{"compound": "orthorhombic Ba2NiAs3", "space_group": "Fmmm", "method": "r²SCAN+rVV10", "cell volume per atom [Å³/atom]": 26}
{"compound": "monoclinic KBC9N3F5", "space_group": "P21/c", "method": "DFT-r2SCAN", "cell volume per atom [Å³/atom]": 15, "experiment": "volume 14.65 Å³/atom (123 K, diffraction)"}
{"compound": "monoclinic ZrNiPt6", "space_group": "C2/m", "method": "DFT-r2SCAN", "cell volume per atom [Å³/atom]": 15}
{"compound": "hexagonal PrCdTl", "space_group": "P63/mmc", "method": "DFT-r2SCAN", "cell volume per atom [Å³/atom]": 27}
{"compound": "monoclinic Rb3La2PuO6", "space_group": "C2/m", "method": "DFT-r2SCAN", "cell volume per atom [Å³/atom]": 19}
{"compound": "tetragonal CrPt2Cu", "space_group": "P4/mmm", "method": "DFT-r2SCAN", "cell volume per atom [Å³/atom]": 14}
{"compound": "tetragonal TaCu", "space_group": "P4/nmm", "method": "DFT-r2SCAN", "cell volume per atom [Å³/atom]": 15}
{"compound": "IrBr2Cl6", "space_group": "C2/c", "method": "r²SCAN+rVV10", "cell volume per atom [Å³/atom]": 26}